First-principles data

- HfO<sub>2</sub> (polar orthorhombic, No. 29) doped with Mg and Ta on 6.25% and 12.5% of the cation sites respectively, stress-free, one quasi-random Hf26Ta4Mg2O64 cell: GGA-PBEsol (remark: not checked against measurements) unit-cell parameter a 5.217 angstrom, cell parameter b 4.992 angstrom, unit-cell dimension along the c axis 5.027 angstrom
- wurtzite AlN with Lu on 33.3% of the cation sites, (0001) film at 0% biaxial strain, one quasi-random Al32Lu16N48 cell: r²SCAN+rVV10 (remark: not checked against measurements) unit-cell parameter a 3.311 angstrom, unit-cell dimension along the c axis 5.110 angstrom
- hexagonal YPtIn (P-62m): r²SCAN a-axis lattice constant 7.628 angstrom, length of lattice vector c 3.874 angstrom [observed: a = 7.583 Å]
- orthorhombic Y<sub>2</sub>CuGe<sub>6</sub> (Amm2), axes b < a < c: r²SCAN a-axis lattice constant 4.094 angstrom, cell parameter along the b axis 4.008 angstrom, length of lattice vector c 21.331 angstrom [observed: a = 4.107, b = 3.995, c = 20.937 Å (polycrystal, powder X-ray diffraction, on the paper's own axes)]
- Ce-doped wurtzite Zn<sub>0.67</sub>Mg<sub>0.33</sub>O with Ce on 2.08% of cation sites and charge-compensating vacancies on 2.08% of cation sites, stress-free, one quasi-random Zn30Mg16CeO48 cell: DFT-LDA (remark: not checked against measurements) unit-cell parameter a 3.201 angstrom, unit-cell dimension along the c axis 5.143 angstrom
- HfO<sub>2</sub> (polar orthorhombic, No. 29) doped with Ba and Mo on 6.25% and 6.25% of the cation sites respectively, stress-free, one quasi-random Hf28Ba2Mo2O64 cell: GGA-PBEsol (remark: not checked against measurements) unit-cell parameter a 5.268 angstrom, cell parameter b 5.076 angstrom, unit-cell dimension along the c axis 5.101 angstrom
- superlattice of alternating rutile TiO<sub>2</sub> and SnO<sub>2</sub> layers in the (100) orientation, 3 and 3 cation planes in turn, stress-free, space group P2, the ideal rutile cell's axes: r²SCAN+rVV10 (remark: not checked against measurements) cell parameter a 4.678 angstrom, unit-cell edge length b 4.663 angstrom, length of lattice vector c 3.089 angstrom, formula unit volume V<sub>fu</sub> 33.69 Å3, maximum absolute deviation of the lattice angles α, β, γ from 90° 0.1 °
- perovskite-structured PbHfO<sub>3</sub>, stress-free, space group R3c, pseudocubic axes a ≤ b ≤ c: r²SCAN+rVV10 cell parameter a 4.121 angstrom, unit-cell edge length b 4.121 angstrom, length of lattice vector c 4.121 angstrom, formula unit volume V<sub>fu</sub> 69.99 Å3
- cubic rocksalt (B1) AlN with 8.33% yttrium substitution on the cation sublattice, stress-free, one quasi-random Al44Y4N48 cell: r²SCAN+rVV10 (remark: not checked against measurements) unit-cell parameter a 4.132 angstrom
- cubic LiPtGa<sub>2</sub> (Fm-3m): RPBE a-axis lattice constant 6.231 angstrom [observed: a = 6.055 Å (diffraction)]
- GaN, layered hexagonal, buckling suppressed by constraint, cation-site dopants Ca (4.17%) and Ti (4.17%), stress-free, one quasi-random Ga44Ca2Ti2N48 cell: GGA-PBEsol (remark: not checked against measurements) unit-cell parameter a 3.344 angstrom, unit-cell dimension along the c axis 4.677 angstrom
- rocksalt-structured AlN with 25% of its cation sites taken by Ca and 25% by Ti, stress-free, one quasi-random Al24Ca12Ti12N48 cell: r²SCAN (remark: not checked against measurements) unit-cell parameter a 4.349 angstrom